Computed values

compound, space group, case, theory, remark, result, experiment
rhombohedral Cr2CP2, R-3m, -, rVV10, -, incompressibility 174 GPa, -
tetragonal In-Ir-Ag compound In3Ir2Ag, P4/mmm, on the lattice of Cd3Ir2Ag, DFT-r2SCAN, -, average nearest-neighbor distance ⟨dNN⟩ 2.797 Å; average In-site bond length (14 nearest neighbors) 3.000 Å, -
orthorhombic SnSiC, Imm2, -, vdW-DF-cx, -, volume per atom 17.2 Å^3/atom, -
monoclinic GaCd2AgSe3S, Cm, -, DFT-r2SCAN, -, conduction-band effective mass 0.11 m_0, -
cubic lithium calcium iridium hydride (LiCaIrH6), F-43m, -, DFT-HSE06, -, computed Eg^dir 4.884 eV; isotropic shear modulus μ (Hill approximation) 25.89 GPa; aggregate Young's modulus Y (VRH) 66.03 GPa; c11 93.51 GPa; c12 26.64 GPa; c44 21.80 GPa, -
AlBAs2, P-4m2, +0.5% biaxial strain in the (001) plane, DFT-r2SCAN, without LO-TO splitting, highest phonon wavenumber at q = 0 (without LO–TO splitting) 608 cm-1, -
rhombohedral scandium indium gallium nitride (Sc3In3GaN7), R3m, -, DFT-PBEsol, -, directionally averaged hole effective mass (harmonic mean) 0.467 m_0; isotropic shear modulus μ (Hill approximation) 119.5 GPa; aggregate Young's modulus Y (VRH) 298.5 GPa; c11 370.8 GPa; c12 128.7 GPa, -
cubic AuGeSb, P2_13, -, DFT-PBEsol, -, formation enthalpy -0.05 eV per atom, -
hexagonal Ti-In-Al compound Ti4InAl, P-6m2, -, MACE-MPA-0 (machine-learned potential), -, min. optical phonon freq. at Γ (imag. as negative) 60.88 cm-1, -
rhombohedral sodium silver chloride (NaAgCl6), R-3, -, DFT-PBEsol, without LO-TO splitting, highest phonon wavenumber at q = 0 (without LO–TO splitting) 312 cm-1, -
cubic cerium yttrium oxide (Ce3YO), Pm-3m, at 0.5 GPa, DFT-HSE06, -, min. optical phonon freq. at Γ (imag. as negative) 114.8 cm-1, -
rhombohedral iridium nickel silicide (Ir4NiSi2), R-3m, +4.5% biaxial strain in the (0001) plane, DFT-r2SCAN, -, "near-Fermi-level density of states (DOS, window half-width ≈ 0.2 eV) 0.625 states/eV per atom; energy relative to the unstrained structure 77.87 meV atom⁻¹; average in-plane stress (σxx + σyy)/2 (tensile > 0) 19.07 GPa", -
monoclinic BiSbS2O6F2, Pm, -, DFT-PBEsol, -, maximum phonon frequency at Γ (simulation cell) 972.8 cm-1, -
β-BiAsO4, -, -, MACE-MPA-0 (machine-learned potential), -, min. optical phonon freq. at Γ (imag. as negative) 70.46 cm-1, -
orthorhombic strontium silver oxide (SrAgO2), Cmmm, -, DFT-r2SCAN, -, formation enthalpy -1.63 eV per atom, -
orthorhombic Na2Y2S2TeSe, Amm2, -, DFT-r2SCAN, -, formation enthalpy -1.88 eV per atom, -
monoclinic Ga2In2AsP2Sb, P2, "+2% biaxial strain in the (100) plane, other dimensions held", DFT-r2SCAN, -, energy relative to the unstrained structure 8.920 meV atom⁻¹; average in-plane stress (σxx + σyy)/2 (tensile > 0) 2.661 GPa, -
cubic LuBa2PO6, Fm-3m, -, optPBE-vdW, -, volume per atom 13.0 Å^3/atom, -
Ba2TaO4, I4/mmm, -, DFT-PBEsol, -, min. optical phonon freq. at Γ (imag. as negative) 92.31 cm-1, -
Sc2Ge2Se7, C2/m, -, DFT-PBEsol, -, formation enthalpy -0.69 eV per atom, -
tetragonal AgAcOSe, P4/nmm, -, r2SCAN+D3(BJ), -, min. optical phonon freq. at Γ (imag. as negative) 45.04 cm-1; ⟨ε∞⟩ 6.404; directionally averaged long-wavelength refractive index 2.531, -
tetragonal manganese germanide (Mn3Ge), I4/mmm, "+1% biaxial strain in the (100) plane, other dimensions held", DFT-PBEsol, not the ground state, magnetic moment 1.18 μB per atom, "unstrained Mn3Ge (D0_22, I4/mmm): saturation moment per atom 0.23 μB (298 K, composition Mn3.4Ge)"
bcc Mo, -, "+1.6% biaxial strain in the (111) plane, other dimensions held", DFT (LDA), -, "near-Fermi-level density of states (DOS, window half-width ≈ 0.2 eV) 0.635 states/eV per atom; mean carrier speed at the Fermi energy 7.887 10⁵ m/s; directionally averaged bare plasma frequency 8.729 eV; Drude plasma frequency for light polarized in the basal plane 8.734 eV; intraband plasma frequency ωp (E ∥ c) 8.721 eV; orientationally averaged ρλ figure of merit 5.918 10⁻¹⁶ Ω m²", "Mo (Im-3m): product of resistivity and mean free path 6.2 10⁻¹⁶ Ω m² (film, 295 K, by Fuchs' model, Fuchs-Sondheimer fit of resistivity against thickness); unstrained Mo (Im-3m): plasma energy 5.78 eV (from infrared Drude fit, optical), plasma energy 7.46 eV (by Drude fit to optical constants)"
tetragonal Ga2GeS, I-42d, -, DFT-PBEsol, -, conduction-band effective mass 0.06 m_0, -